Calculated properties

| formula | space group | case | functional | remark | result | measured |
|---|---|---|---|---|---|---|
| LiNbO₂ | P6₃/mmc | (112̄0) biaxial strain, ε = +0.8% | HSE06 | - | computed direct band gap 2.333 eV | - |
| MgO₄S | I4̄ | [001] axis strained uniaxially by -1% | r2SCAN | without LO-TO splitting | highest optical phonon frequency at Γ 1126 cm^-1 | unstrained MgO4S (Pnma): highest zone-centre phonon = 1256 cm⁻¹ (powder, Raman spectroscopy) |
| Ge₃S₄Sn | Pm | - | rVV10 | without LO-TO splitting | highest optical phonon frequency at Γ 301 cm^-1 | - |
| Ca₂SSe₄Zn₃ | R3m | - | PBEsol | - | average electron effective mass 0.16 m0 | - |
| BiNb₂Ta₃ | Cmmm | - | HSE06 | - | enthalpy of formation 0.0 eV atom⁻¹ | - |
| Ag2TiCrS4 | P2/m | - | PBEsol | doubtful: a reported test of magnetic order or of stability may not show what is said of it | magnetic moment 0.3 μ_B/atom | - |
| Zr2NbMoC3 | R3m | - | r2SCAN | - | density of states within about 0.2 eV of the Fermi energy 0.464 states/eV per atom | - |
| GeLaMgPd₂ | I4̄m2 | - | PBEsol | - | lowest zone-center optical phonon frequency (negative if imaginary) 71.92 cm^-1; 300 K lattice-scattering resistivity in the basal plane 49.06 μΩ·cm; phonon-limited resistivity along the c axis at room temperature 119.8 μΩ·cm; electron-phonon mass enhancement parameter λ 1.087; electron mean free path at room temperature 2.329 nm | - |
| Pt₄ScYZn₆ | Immm | - | HSEsol | - | density of states within about 0.4 eV of the Fermi energy 0.400 states/eV per atom | - |
| Fr2KTl3Cl6 | Amm2 | - | PET-MAD-S 1.6 (machine-learned potential) | without LO-TO splitting | highest optical phonon frequency at Γ 166 cm^-1 | - |
| Ag3PS4 | Pmn21 | +1% biaxial strain in the (100) plane | r2SCAN | - | computed direct band gap 1.444 eV | unstrained Ag3PS4 (Pmn21): band gap = 2.43 eV (powder, diffuse reflectance) |
| ReNi2 | Cmcm | - | HSE06 | - | enthalpy of formation 0.1 eV atom⁻¹ | - |
| Ag₄SbSn | P4/mmm | (110) biaxial strain, ε = +1.5% | r2SCAN | without LO-TO splitting | highest optical phonon frequency at Γ 138 cm^-1 | - |
| AgGa₄InS₂Se₄Te₂ | P2 | - | GW (G0W0 from r²SCAN) | - | computed E_gap 1.5 eV | - |
| wolframite-type MgO₄W | P2/c | - | PBEsol | - | ε(0) 14 | static permittivity = 18 (298 K, component eps11, 5-500 kHz) |
| Ge₄MnTi₇ | C2/m | (001) biaxial strain, ε = -0.8% | PBEsol | without LO-TO splitting | highest optical phonon frequency at Γ 368 cm^-1 | - |
| GeRuZr₂ | P2₁/m | keeping the Zr₂CoGe lattice | HSE06 | - | lowest zone-center optical phonon frequency (negative if imaginary) 98.62 cm^-1 | - |
| Ga₈N₅P₃ | P3m1 | - | PBEsol | - | volume 14 Å³ per atom | - |
| Cd₂Mg₂S₃Te | Cmmm | - | MS-PBEl | - | computed E_gap 0.0 eV | - |
| AuCaInPt | R3m | - | LDA (VWN) | - | computed E_gap 0.0 eV | - |
| InS | R3̄m | shear strain of +1.5% between the [112̄0] and [0001] directions | rVV10 | without LO-TO splitting | highest optical phonon frequency at Γ 276 cm^-1 | unstrained InS (Pnnm): highest zone-centre phonon = 317.6 cm⁻¹ (single crystal, 300 K, Raman scattering) |
| AgCoV₄ | P4/mmm | keeping the Ti₄CoAg lattice | PBEsol+SOC | - | magnetic moment 0.5 μ_B/atom | - |
| HgPbSe₄Sn₂ | C2/m | - | PBEsol | - | computed E_gap 0.0 eV | - |
| BaCo₂Cu | Cm | - | r2SCAN | - | volume 20 Å³ per atom | - |